[r2SCAN] CdPb3Se2STe (space group Cm), on the lattice of CdHg3Se2STe (remark: without LO-TO splitting): ω_max(Γ) = 253 cm^-1
[GFN1-xTB (tight binding)] B2AsN (space group P-4m2), at 8 GPa (remark: without LO-TO splitting): ω_max(Γ) = 882 cm^-1
[HSE06] TaSi (space group Pnma), -0.5% uniaxial strain along [001] (remark: without LO-TO splitting): ω_max(Γ) = 448 cm^-1
[LDA] Cd4Bi2O (space group I4/mmm) (remark: without LO-TO splitting): ω_max(Γ) = 281 cm^-1
[r2SCAN] Au2InScSe3S (space group P1) (remark: without LO-TO splitting): ω_max(Γ) = 341 cm^-1
[PET-OMAD-S (machine-learned potential)] SiSn3O8 (space group C2/m) (remark: without LO-TO splitting): ω_max(Γ) = 771 cm^-1
[MACE-MPA-0 (machine-learned potential)] SrCaAgP (space group F-43m) (remark: without LO-TO splitting): ω_max(Γ) = 141 cm^-1
[PBEsol] CaBi2O6 (space group P-31m) (remark: without LO-TO splitting): ω_max(Γ) = 559 cm^-1
[PBEsol] BeZn3Se3Te (space group R3m) (remark: without LO-TO splitting): ω_max(Γ) = 480 cm^-1
[r2SCAN] Ca4Au2BiP (space group P2/m) (remark: without LO-TO splitting): ω_max(Γ) = 232 cm^-1
[PET-OMAD-S (machine-learned potential)] B27 titanium monosilicide (remark: without LO-TO splitting): ω_max(Γ) = 457 cm^-1
[PBEsol] CuAu-ordered copper indium sulfide (remark: without LO-TO splitting): ω_max(Γ) = 304 cm^-1 [measured: CuInS2 (I-42d): highest zone-centre phonon = 328 cm⁻¹ (infrared spectroscopy)]
[PET-OMAD-S+D3(BJ) (machine-learned potential)] MgHg2Zn3S6 (space group P3m1) (remark: without LO-TO splitting): ω_max(Γ) = 395 cm^-1
[HSE06] CaZnGa2Al (space group I-4m2), -1.5% biaxial strain in the (001) plane (remark: without LO-TO splitting): ω_max(Γ) = 280 cm^-1
[LDA] carbon dioxide (space group R-3c), at 3 GPa (remark: without LO-TO splitting): ω_max(Γ) = 2443 cm^-1 [measured: CO2 (alpha-CO2 (cubic), Pa-3): highest zone-centre phonon = 2344 cm⁻¹ (film, 65 K, infrared transmission spectroscopy)]
[PBEsol] lanthanum oxide (space group Pnma) (remark: without LO-TO splitting): ω_max(Γ) = 529 cm^-1 [measured: La2O3 (P-3m1): highest zone-centre phonon = 408 cm⁻¹ (single crystal, Raman spectroscopy)]
[MACE-MPA-0 (machine-learned potential)] Ag4Cl3Br (space group I-42m) (remark: without LO-TO splitting): ω_max(Γ) = 181 cm^-1
[r2SCAN] BeAg2SiTe4 (space group I-4) (remark: without LO-TO splitting): ω_max(Γ) = 426 cm^-1
[r2SCAN] Fe2RuIn3 (space group P4/mmm) (remark: doubtful; without LO-TO splitting): ω_max(Γ) = 203 cm^-1
[r2SCAN] K2Li2SnTe4 (space group Fmm2) (remark: without LO-TO splitting): ω_max(Γ) = 359 cm^-1
[PBEsol] Ta6CN5 (space group P-31m) (remark: without LO-TO splitting): ω_max(Γ) = 744 cm^-1
[LDA] InGaS2 (space group P2_1/m), +2.4% biaxial strain in the (010) plane, other dimensions held (remark: without LO-TO splitting): ω_max(Γ) = 416 cm^-1
[r2SCAN] Sc2InAlN4 (space group Pm), -2% uniaxial strain along [010] (remark: without LO-TO splitting): ω_max(Γ) = 684 cm^-1
[SevenNet-l3i5 (machine-learned potential)] CaTaNO2 (space group P4mm) (remark: without LO-TO splitting): ω_max(Γ) = 760 cm^-1
[HSE06] TaNbAsN (space group Pmm2) (remark: without LO-TO splitting): ω_max(Γ) = 529 cm^-1
[MACE-MPA-0+D3(BJ) (machine-learned potential)] Sn2TiS2Se4 (space group P-3m1), +3% biaxial strain in the (0001) plane (remark: without LO-TO splitting): ω_max(Γ) = 267 cm^-1
[rVV10] MoV2S6 (space group R-3) (remark: without LO-TO splitting): ω_max(Γ) = 414 cm^-1
[PBEsol] SnCd2Zn2Te5 (space group R3m) (remark: without LO-TO splitting): ω_max(Γ) = 179 cm^-1
[PBEsol] Zr2CoAl8 (space group P4/mmm) (remark: without LO-TO splitting): ω_max(Γ) = 394 cm^-1
[PET-OMAD-S (machine-learned potential)] InGa3Al2P6 (space group Pmm2) (remark: without LO-TO splitting): ω_max(Γ) = 437 cm^-1
[r²SCAN+rVV10] Mo2STe3 (space group P-3m1) (remark: without LO-TO splitting): ω_max(Γ) = 393 cm^-1
[AM05] In4P2AsSb (space group P3m1) (remark: without LO-TO splitting): ω_max(Γ) = 307 cm^-1